Co<sub>3</sub>GaHg<sub>8</sub>Tm<sub>3</sub> (P4/mmm)
functional: DFT-PBE
formation energy: -0.1 eV atom⁻¹

SrSi2-type barium disilicide
functional: DFT-PBE
polycrystalline P-wave velocity: 4.855 km s⁻¹
speed of sound (shear waves, polycrystal): 2.859 km s⁻¹
Debye temperature from elastic wave velocities: 319.8 K
experiment: BaSi2 (Pnma): longitudinal speed of sound 4.1 km/s (measured sound velocity), Debye temperature 260 K

Heusler Co<sub>2</sub>FeSi
functional: DFT-PBE
mass per unit volume: 7.548 g cm⁻³
average distance from each atom to its closest neighbor: 2.434 Å
a: 5.621 Å
average distance from the Si site to its 8 nearest neighbors: 2.434 Å
experiment: a = 5.66 Å (full-Heusler L2_1)

Mo<sub>2</sub>W (Fmmm), uniaxial strain ∥ [001]: +3%
functional: PET-OMat-S (machine-learned potential)
strain energy per atom: 13.01 meV atom⁻¹
longitudinal stress in uniaxial tension (+) or compression (−): 8.678 GPa

TiMo3Se4Te4, sheet
functional: PBEsol+SOC
remark: doubtful
E<sub>vac</sub> − E<sub>F</sub>: 5.3 eV

CoMoNi (P3m1)
functional: EAM (force field)
elastic constant C<sub>11</sub>: 182.0 GPa
elastic constant C<sub>12</sub>: 90.59 GPa
elastic constant C<sub>13</sub>: 72.36 GPa
elastic constant C<sub>33</sub>: 240.4 GPa
elastic constant C<sub>44</sub>: 29.77 GPa

VWZr (Imma), -1.5% biaxial strain parallel to (001)
functional: DFT-PBE
a: 5.223 Å
b: 5.245 Å
lattice parameter c: 7.625 Å
mass per unit volume: 10.37 g cm⁻³
average distance from each atom to its closest neighbor: 2.769 Å
shortest V–neighbor distance in the first coordination shell: 2.622 Å

BiSbSeTe<sub>2</sub> (R3m)
functional: r2SCAN+D3(BJ)
reciprocal of the direction-averaged inverse hole effective mass: 0.142 m0

Al<sub>2</sub>NbO<sub>12</sub>Sr<sub>4</sub>Ta (I4/mmm)
functional: DFT (LDA)
remark: doubtful
reciprocal of the direction-averaged inverse hole effective mass: 1.374 m0

neodymium oxybromide (NdOBr) (Cmme), uniaxial strain ∥ [100]: +0.75%
functional: DFT-PBEsol
distance from oxygen to the furthest atom in its first coordination sphere: 2.315 Å
mean strain normal to the load axis: -0.511 %

CoNiO<sub>4</sub>Pd<sub>2</sub> (P2/m), uniaxial [001] strain of -4.5%, laterally clamped
functional: DFT (LDA)
DOS near E<sub>F</sub> (about ±0.2 eV): 0.568 states/eV per atom
spin polarization P close to the Fermi level: 35.71 %
largest local spin magnetic moment μ<sub>spin</sub>: 0.426 μ_B

NaSi (C2/c)
functional: vdW-DF-cx
volume: 24 A^3/atom
experiment: volume 24.23 Å³/atom (293 K, diffraction)